Simulation summary

Crystal; Space group; Case; Functional; Remark; Calculated band-gap energy [eV]; lab value
B20 OsSi; -; on the r2SCAN structure; DD-r2SCANH; without spin–orbit coupling, which may invert its bands; 0.8; band gap 0.34 eV (direct)
BaMnO3; P63mc; -; HSEsol; -; 4.0; -
rock-salt VO; Fm-3m; -; optB88-vdW; -; 0.6; -
NaIn(TeO3)2; Pbca; -; BLYP; -; 2.9; -
Cu2MgSiS4; Pmn21; on the r2SCAN structure; DD-r2SCANH with spin-orbit coupling; -; 3.4; band gap 3.2 eV (powder, UV/Vis/NIR diffuse reflectance)
Ba6Al4(B6O13)(B6O14)(BO3)2; P-1; on the r2SCAN structure; DD-r2SCANH with spin-orbit coupling; -; 8.4; -
Cs2ZnGe3Se8; P212121; -; PBE0; -; 3.2; band gap 2.31 eV (orthorhombic)
chalcopyrite CdSiAs2; -; -; r²SCAN; -; 1.1; band gap 1.6 eV (chalcopyrite, 298 K)
Bi2Ga4O9; Pbam; -; PBE+D3; -; 2.9; band gap 2.75 eV (powder)
cotunnite (PbCl2); -; -; HSEsol; -; 4.7; band gap 4.86 eV (orthorhombic, 5 K, from n=1 and n=2 excitons, assumed hydrogenic, exciton series)
γ-Ge3N4; -; on the r2SCAN structure; G₀W₀@HSE06; -; 3.9; -
Cs2TeI6; Fm-3m; -; HSE; -; 2.1; optical gap 1.59 eV (approximate, UV-visible diffuse reflectance)